DFT results

Calculations on NaFe2As2 in I4/mmm with hybrid DFT (HSE06) yield a calculated Eg^dir of 0.69 eV.
With hybrid DFT (HSE06), we obtain for orthorhombic KBi2CuS4 in Cmc21 a calculated Eg^dir of 1.43 eV.
Calculations on tetragonal TlHg2F3 in P4/nmm with DFT-PBE yield a calculated Eg^dir of 2.56 eV.
Calculations on monoclinic K5BiO5 in C2/m with hybrid DFT (HSE06) yield a calculated Eg^dir of 2.39 eV.
With hybrid DFT (HSE06), we obtain for Lu10O11(SeO3)4 in P1 a calculated Eg^dir of 5.20 eV, a D_calc of 7.78 g/cc and an E_compound − E_competing phases of 26 meV atom⁻¹.
Calculations on monoclinic HgSi2O5 in C2 with r2SCANh yield a calculated Eg^dir of 5.15 eV, a D_calc of 4.19 g/cc and an E_compound − E_competing phases of 48 meV atom⁻¹.
Calculations on CrPS in Pmn21 with DFT (r2SCAN) yield a calculated Eg^dir of 0.84 eV.
With hybrid DFT (HSE06), we obtain for cubic caesium hexafluorophosphate in Fm-3m a calculated Eg^dir of 9.26 eV.
With hybrid DFT (HSE06), we obtain for tetragonal Cs5AuSn4 in I-4 a calculated Eg^dir of 1.13 eV.
Calculations on rhombohedral GdBiAl2O6 in R3 with DFT (r2SCAN) yield a calculated Eg^dir of 3.59 eV.
With hybrid DFT (HSE06), we obtain for orthorhombic Cu2CoO3 in Pmmn a calculated Eg^dir of 3.20 eV. In the lab, Cu2CoO3 (Pmmn) shows a band gap of 1.34 eV (nanostructure, diffuse reflectance).
Calculations on triclinic LuHf2TaO8 in P1 with DFT (r2SCAN) yield a calculated Eg^dir of 4.17 eV.
With hybrid DFT (HSE06), we obtain for triclinic Ni5V2O9F3 in P1 a calculated Eg^dir of 2.28 eV.
Calculations on monoclinic Rb2CuInI6 in P21/c with hybrid DFT (HSE06) yield a calculated Eg^dir of 1.10 eV.
With hybrid DFT (HSE06), we obtain for tetragonal Tl2CdGeTe4 in I-42m a calculated Eg^dir of 1.01 eV and a D_calc of 6.96 g/cc.
With HSEsol, we obtain for chalcopyrite CuBSe2 in I-42d a calculated Eg^dir of 2.26 eV and a D_calc of 5.85 g/cc.
With HSE06+D3, we obtain for trigonal Sr2Cd3I10 in P-3m1 a calculated Eg^dir of 3.31 eV, a D_calc of 5.27 g/cc and an E_compound − E_competing phases of 36 meV atom⁻¹.
With r2SCANh, we obtain for trigonal Li2MgS2 in P3m1 a calculated Eg^dir of 4.45 eV and a D_calc of 1.92 g/cc.
With hybrid DFT (HSE06), we obtain for orthorhombic Li2ThO3 in Cmmm a calculated Eg^dir of 4.99 eV.
Calculations on rhombohedral KNaCl2 in R-3m with r2SCAN+rVV10 yield a calculated Eg^dir of 5.79 eV.
Calculations on triclinic Ag2BCl5 in P-1 with hybrid DFT (HSE06) yield a calculated Eg^dir of 3.35 eV.
With r2SCAN+U, we obtain for Cu2FeVO4 in P21/m a calculated Eg^dir of 1.07 eV.
Calculations on Cs2BaW2O8 in R-3m with hybrid DFT (HSE06) yield a calculated Eg^dir of 6.51 eV.
With r2SCAN+rVV10, we obtain for BiCdO2Cl in P21/m a calculated Eg^dir of 3.57 eV.